Calculated properties

[PET-OMAD-S (machine-learned potential)] ZrTaNb2N4 (P-6m2): polycrystalline shear modulus in the Voigt-Reuss-Hill approximation = 156.3 GPa, VRH Young's modulus = 395.6 GPa, elastic stiffness coefficient c11 = 483.9 GPa, elastic stiffness coefficient c12 = 179.8 GPa, elastic stiffness coefficient c13 = 177.9 GPa, elastic stiffness coefficient c33 = 490.6 GPa
[DFT (PBEsol)] KTiS2 (P-3m1): Debye temperature derived from elastic moduli = 421.8 K
[DFT (PBEsol)] Sc4NiPd3Sb4 (P-43m): incompressibility = 112 GPa
[DFT (PBEsol)] hexagonal close-packed Ag, +0.5% biaxial strain parallel to (0001): average DOS within approximately ±0.2 eV of the Fermi level = 0.290 states/eV per atom, mean Fermi velocity ⟨v_F⟩ = 12.83 10⁵ m/s, direction-averaged ω_p = 9.004 eV, in-plane Drude plasma frequency = 8.976 eV, Drude ħω_p (c-axis component) = 9.060 eV, orientation-averaged ρλ product = 8.189 10⁻¹⁶ Ω m² [measured: unstrained Ag (Fm-3m): plasma energy 9.2 eV (Drude fit with constant interband permittivity)]
[DFT (PBEsol)] CsHgF3 (Pm-3m), lattice fixed to that of CsCdF3: calculated direct band gap = 3.032 eV
[r2SCAN meta-GGA] NaLi2Bi (Fm-3m): electron band mass = 0.26 m_0
[DFT-LDA] Na2Te (Fm-3m), -2% uniaxial strain parallel to [001]: strain energy per atom = 1.120 meV per atom, σ_uniaxial (tensile > 0) = -0.583 GPa
[SevenNet-0 (machine-learned potential)] rock-salt HfN (Fm-3m), +1% biaxial strain parallel to (001) (remark: without LO-TO splitting): ω_max(Γ) = 358 cm-1
[DFT (PBEsol)] Sn2Co (I4/mcm): calculated density = 9.249 g cm⁻³, mean nearest-neighbour distance = 2.702 Å, unit cell dimension a = 6.274 Å, lattice parameter c = 5.406 Å, mean bond length between the Sn site and its 15 nearest neighbours = 3.121 Å [measured: a = 6.361, c = 5.452 Å (C16 (CuAl2 type), X-ray diffraction)]
[SCAN] GaBP2 (P3m1), +3.6% biaxial strain parallel to (0001) (remark: doubtful): electron band mass = 0.33 m_0
[DFT-LDA] full-Heusler LuNi2Sn: atomic volume = 15 Å³/atom [measured: volume 15.97 Å³/atom (diffraction)]
[DFT (PBEsol)] TiAl3-type TlPd3 (I4/mmm): calculated density = 13.49 g cm⁻³, mean nearest-neighbour distance = 2.796 Å, unit cell dimension a = 4.139 Å, lattice parameter c = 7.523 Å, mean bond length between the Tl site and its 12 nearest neighbours = 2.840 Å [measured: a = 4.146, c = 7.497 Å (diffraction)]
[DFT (PBEsol)] Ru2Si (P-62m): average DOS within approximately ±0.2 eV of the Fermi level = 0.741 states/eV per atom, polycrystalline shear modulus in the Voigt-Reuss-Hill approximation = 110.0 GPa, VRH Young's modulus = 290.7 GPa, elastic stiffness coefficient c11 = 402.4 GPa, elastic stiffness coefficient c12 = 255.7 GPa, elastic stiffness coefficient c13 = 182.9 GPa
[DFT (PBEsol)] ordered Sn0.375Si0.625 (P-43m): electron band mass = 0.17 m_0
[TPSS] CaGaSnH (P3m1), lattice fixed to that of CaGaGeH: average DOS within approximately ±0.2 eV of the Fermi level = 0.023 states/eV per atom
[DFT (PBEsol)] AlB2-type YB2 (P6/mmm): average DOS within approximately ±0.4 eV of the Fermi level = 0.340 states/eV per atom, polycrystalline shear modulus in the Voigt-Reuss-Hill approximation = 160.0 GPa, VRH Young's modulus = 366.9 GPa, elastic stiffness coefficient c11 = 379.9 GPa, elastic stiffness coefficient c12 = 49.79 GPa, elastic stiffness coefficient c13 = 86.64 GPa